Formula & Space group & Functional & ΔE$_{f}$ [eV per atom] & experiment \\
\hline
NiPt & Cmm2, no. 35 & r²SCAN & -0.1 & NiPt (P4/mmm): formation enthalpy -19 kJ/mol (298 K, calorimetry) \\